formula & symmetry & system & functional & volume [Å³/atom] & observed \\
\hline
MgGe$_3$Te$_4$ & No. 166 & - & r²SCAN+rVV10 & 26 & - \\
Li5Ir4H & P63/mmc & - & r²SCAN+rVV10 & 12 & - \\
BiNF & No. 160 & non-spin-polarized & r²SCAN+rVV10 & 15 & - \\
NaCa$_2$GdFe$_4$Ti$_8$O$_{24}$ & No. 25 & - & r²SCAN+U & 11 & - \\
K3LiCuSiAs3 & P21/m & - & r²SCAN+rVV10 & 25 & - \\
Fe$_2$CoNi & No. 225 & - & r²SCAN & 11 & - \\
BaSrSi & Pnma & - & r²SCAN & 36 & - \\
GeAs$_4$ & No. 166 & - & r²SCAN+rVV10 & 19 & - \\
NbAs (niobium monoarsenide) & No. 109 & - & r²SCAN & 18 & volume 17.39 Å³/atom (diffraction) \\
ZnCl$_2$ (zinc(II) chloride) & No. 33 & - & HSE06+D3 & 24 & ZnCl2 (P21/c): volume 25.33 Å³/atom (diffraction) \\
CuTe & P4/nmm & - & r²SCAN+rVV10 & 23 & CuTe (Pmmn): volume 22.45 Å³/atom (diffraction) \\
CaNi2(VO)2(PO4)4 & Pmc21 & - & r²SCAN+U & 12 & - \\
Mg2ZnAs2 & I41/acd & - & r²SCAN+rVV10 & 22 & - \\
TaOsSb3 & P-4c2 & - & r²SCAN & 21 & - \\
Ag2MgGeS4 & I-4 & - & r²SCAN & 22 & - \\
MgNb$_6$In & No. 200 & - & r²SCAN & 18 & - \\
RbZr5N6 & P-3m1 & - & r²SCAN & 13 & - \\
cubic dimagnesium stannide & - & - & r²SCANh & 26 & volume 25.80 Å³/atom (diffraction) \\
Mg$_4$RhPd & No. 123 & - & r²SCAN & 17 & - \\
ClF & I4mm & - & r²SCAN+rVV10 & 23 & - \\
Bi6UO12 & R-3 & - & r²SCAN & 16 & - \\
Y$_2$Mn$_3$Fe & No. 166 & - & r²SCAN & 19 & - \\
Zr$_2$RhPtCuSn$_2$ & No. 160 & - & r²SCAN+rVV10 & 19 & - \\
CaY$_4$BiSe$_4$ & No. 87 & - & r²SCAN+rVV10 & 25 & - \\